{"formula": "BiCrF6", "sg": "R-3, #148", "xc": "HSE", "calculated band gap E_g [eV]": 4.89}
{"formula": "K2TlAlF6", "sg": "R-3", "xc": "r²SCAN", "3p orbital population per K atom (occupied states)": 6.0, "potassium 3p band centre (filled states only, valence band top at zero) [eV]": -10.84, "6s orbital population per Tl atom (occupied states)": 1.8, "thallium 6s band centre (filled states only, valence band top at zero) [eV]": -1.68, "6p orbital population per Tl atom (occupied states)": 0.4, "thallium 6p band centre (filled states only, valence band top at zero) [eV]": -3.00}
{"formula": "BaEr2CoO5", "sg": "Immm, #71", "xc": "r2SCAN+U", "C44 [GPa]": 52.1, "C55 [GPa]": 102, "C66 [GPa]": 46.0}
{"formula": "TaW5Mo6", "sg": "Immm, #71", "xc": "r²SCAN", "bulk modulus [GPa]": 288}
{"formula": "Ba6Te3Se2S", "sg": "C2/m, #12", "xc": "r2SCAN + spin-orbit coupling", "valence-band spin splitting [meV]": 0.00, "coefficient α of the SOC-induced valence-band spin splitting [eV Å]": 0.00, "spin splitting Δ_CB [meV]": 0.00, "k-linear conduction-band spin-splitting coefficient [eV Å]": 0.00}
{"formula": "AgSCN", "sg": "C2/c", "xc": "HSE", "calculated band gap E_g [eV]": 3.46, "lab value": "AgSCN (C2/c): band gap 3.4 eV (powder, nanostructure, diffuse reflectance)"}
{"formula": "Y8IrCu2", "sg": "C2/m, #12", "xc": "r²SCAN", "average QTAIM charge of Y [e]": 1.12, "average QTAIM charge of Ir [e]": -3.66, "average QTAIM charge of Cu [e]": -2.63}
{"formula": "V11Ir", "sg": "Immm, #71", "xc": "r²SCAN", "imaginary part of the interband dielectric function at 0.5 eV": 69, "imaginary part of the interband dielectric function at 0.75 eV": 29, "imaginary part of the interband dielectric function at 1 eV": 25, "imaginary part of the interband dielectric function at 1.25 eV": 25, "imaginary part of the interband dielectric function at 1.5 eV": 29, "imaginary part of the interband dielectric function at 2 eV": 26}
{"formula": "CaSc5In6", "sg": "Immm, #71", "xc": "r²SCAN", "3d orbital population per Sc atom (occupied states)": 1.9, "DOS-weighted average of E − E_F over occupied Sc 3d states [eV]": -1.65, "5s orbital population per In atom (occupied states)": 1.3, "DOS-weighted average of E − E_F over occupied In 5s states [eV]": -6.01, "5p orbital population per In atom (occupied states)": 2.5, "DOS-weighted average of E − E_F over occupied In 5p states [eV]": -2.58}
{"formula": "C2H6N3O4PS", "sg": "Cc, #9", "xc": "r2SCAN+rVV10 shifted to the HSE06 gap", "E_onset (direct absorption, α = 1/μm) [eV]": 4.94, "calculated absorption onset energy minus bandgap [eV]": 0.02, "E_onset (direct absorption, α = 10/μm) [eV]": 4.97, "direct-transition absorption coefficient α(589 nm) [per μm]": 0.00, "maximum theoretical PV efficiency for a 0.5-micrometer-thick absorber (direct absorption only) [%]": 0.0}
{"formula": "BaCaHg2F8", "sg": "I-4m2, #119", "xc": "r²SCAN", "⟨V_Bader⟩(Ba) [Å³]": 22.6, "⟨V_Bader⟩(Ca) [Å³]": 11.8, "⟨V_Bader⟩(Hg) [Å³]": 17.9, "⟨V_Bader⟩(F) [Å³]": 14.0}
{"formula": "Sr2Au3Ga4Si", "sg": "P-4m2", "xc": "r²SCAN", "optical reflectivity R at 450 nm [%]": 50, "optical reflectivity R at 550 nm [%]": 59, "optical reflectivity R at 633 nm [%]": 65, "optical reflectivity R at 650 nm [%]": 66}
{"formula": "Sc8Te4Se3S", "sg": "R-3m, #166", "xc": "r²SCAN", "average QTAIM charge of Sc [e]": 1.54, "average QTAIM charge of Te [e]": -1.35, "average QTAIM charge of Se [e]": -1.62, "average QTAIM charge of S [e]": -2.03}
{"formula": "SrPdGeSi2", "sg": "I4mm", "xc": "r²SCAN", "4d-projected local density of states at the Fermi level per eV per strontium atom": 0.18, "4d-projected local density of states at the Fermi level per eV per palladium atom": 0.19, "4s-projected local density of states at the Fermi level per eV per germanium atom": 0.026, "4p-projected local density of states at the Fermi level per eV per germanium atom": 0.31, "3p-projected local density of states at the Fermi level per eV per silicon atom": 0.32}
{"formula": "Y3PTe2", "sg": "C2/m, #12", "xc": "r2SCAN+rVV10", "C11 [GPa]": 129, "C12 [GPa]": 37.4, "C13 [GPa]": 51.7, "C22 [GPa]": 130, "C23 [GPa]": 51.5, "C33 [GPa]": 115}
{"formula": "Nd3NiAlS7", "sg": "P63, #173", "xc": "HSE", "remark": "4f levels left out", "calculated band gap E_g [eV]": 2.92}